Calculated properties

formula, space group, system, theory, remark, result, expt.
LaTaO4, P-4m2, -, DFT-PBEsol, -, lowest optical phonon at the zone centre (negative if imaginary) -203.8 cm⁻¹, -
Mn6FeNi7, P4/mmm, -, MEAM (force field), -, volume 11.7 Å³/atom, -
LiIrIn2, Fm-3m, -, DFT (LDA), -, density of states within about 0.2 eV of the Fermi level 0.354 states/eV per atom; mean Fermi velocity 9.126 10⁵ m/s; shear modulus (Hill average) 44.10 GPa; Young's modulus (Hill average) 118.6 GPa; elastic constant C11 151.7 GPa; elastic constant C12 115.7 GPa, -
La4Y2O9, C2/m, -2.25% biaxial strain in the (001) plane, DFT-PBE, -, calculated smallest direct gap 3.864 eV, -
GeSi3C4, Cm, -, GFN1-xTB (tight binding), -, volume 11.5 Å³/atom, -
Nb3Au, Pm-3n, -, DFT-PBE, -, volume 17.9 Å³/atom, volume = 17.73 Å³/atom (diffraction)
PdNiGe2, Pmn21, (001)-plane biaxial strain: +1.5%, DFT-PBEsol, -, volume 14.7 Å³/atom, -
antifluorite K2Te, -, "[001], [110] shear strain component = +1.8%", PET-MAD-S 1.6 (machine-learned potential), -, energy relative to the unstrained cell 0.253 meV/atom; shear stress 0.109 GPa, -
MoAg, Cmmm, +1.2% uniaxial strain along [100], DFT-PBEsol, -, longest distance from Ag to its first shell of neighbours 3.451 Å; mean transverse strain -0.583 %, -
La3ScO6, Cm, -, DFT-r2SCAN, -, energy of formation -3.72 eV/atom, -
vacancy-ordered double perovskite Rb2TeCl6, -, -, DFT-PBE, -, lattice constant a 10.52 Å; density 2.915 g/cm³; mean distance to the nearest neighbour 2.818 Å, "a = 10.25 Å (K2PtCl6 type (J1_1)), density = 3.16 g/cm³"
SrHfCu10, P6/mmm, -, DFT-PBEsol, -, energy of formation -0.01 eV/atom, -
HfMoN2F2, P-4m2, -, DFT-PBEsol, -, lowest optical phonon at the zone centre (negative if imaginary) 115.9 cm⁻¹, -
FeNiP2Br2, Pm, -1.2% biaxial strain in the (001) plane, DFT-PBEsol, -, longest distance from P to its first shell of neighbours 2.212 Å; strain normal to the (001) plane 0.705 %, -
GeHfO4, P63mc, P3m1 order with 100% unlike pairs, r²SCAN+rVV10, -, volume 25.1 Å³/atom, GeHfO4 (I41/a): volume = 10.34 Å³/atom (diffraction)
ZrMoSi, P-62m, -, MACE-MPA-0 (machine-learned potential), without LO-TO splitting, top optical phonon 420 cm-1, -